DFT results

alpha-Co2SiO4; HSEsol; spin moment of Co 2.61 μB; vs experiment: ordered moment = 3.87 μB (single crystal, for Co, Co1 site (4a), neutron diffraction)
TiBe12 (I4/mmm); MS2; lattice constant a 7.308 Å; lattice constant c 4.128 Å; vs experiment: a = 7.35, c = 4.19 Å (powder diffraction)
Na2O (Fm-3m); vdW-DF-cx; volume 14.5 Å³/atom; vs experiment: volume = 14.25 Å³/atom (diffraction)
alpha-CsCl (Pm-3m, No. 221); DFT-PBEsol; highest phonon at Γ with LO-TO splitting 156 cm⁻¹; LO phonon at Γ 156 cm⁻¹; vs experiment: zone-centre LO phonon = 164 cm⁻¹
antifluorite K2Se; r²SCAN+rVV10; cohesive energy 2.81 eV per atom; vs experiment: cohesive energy = 2.7 eV per atom (heats of formation)
LiBaB9O15 (R-3c, No. 167); DFT-PBEsol; volume 11.5 Å³/atom; vs experiment: volume = 11.43 Å³/atom (diffraction)
anatase TiO2 (I41/amd, No. 141); HSE06+D3; energy of formation -3.19 eV/atom; vs experiment: formation enthalpy = -938.7 kJ/mol (298 K, NIST-JANAF thermochemical tables)
chiral clathrate Ba6Ge25; r²SCAN+rVV10; cohesive energy 4.05 eV per atom
chalcopyrite ZnSnAs2; revPBE; elastic constant C33 77.4 GPa; elastic constant C44 38.5 GPa; elastic constant C66 38.4 GPa
Ba2EuSbO6 (Fm-3m, No. 225); DFT-r2SCAN; volume 15.4 Å³/atom; vs experiment: volume = 15.29 Å³/atom (diffraction)
L12 Pd3Sn (Pm-3m); MS2; volume 15.9 Å³/atom; vs experiment: volume = 15.71 Å³/atom (diffraction)
α-Cs3Sb2Cl9 (P321, No. 150); DFT-HSE06; computed least direct gap 3.22 eV; vs experiment: Cs3Sb2Cl9 (orthorhombic beta phase, Pnma): optical gap = 2.86 eV (UV-vis absorption)
LuSi (Cmcm); PBE0; lattice constant a 4.151 Å; lattice constant b 10.278 Å; lattice constant c 3.758 Å; vs experiment: a = 4.15, c = 3.75 Å (on the paper's own axes)
cubanite (CuFe2S3) (Pnma); DFT-PBE (remark: in its own antiferromagnetic order); net moment 0.00 μB/atom
CuF (F-43m); PBE0; computed band gap 1.23 eV
Rh (Fm-3m); revPBE; volume 14.2 Å³/atom; vs experiment: volume = 13.75 Å³/atom (diffraction)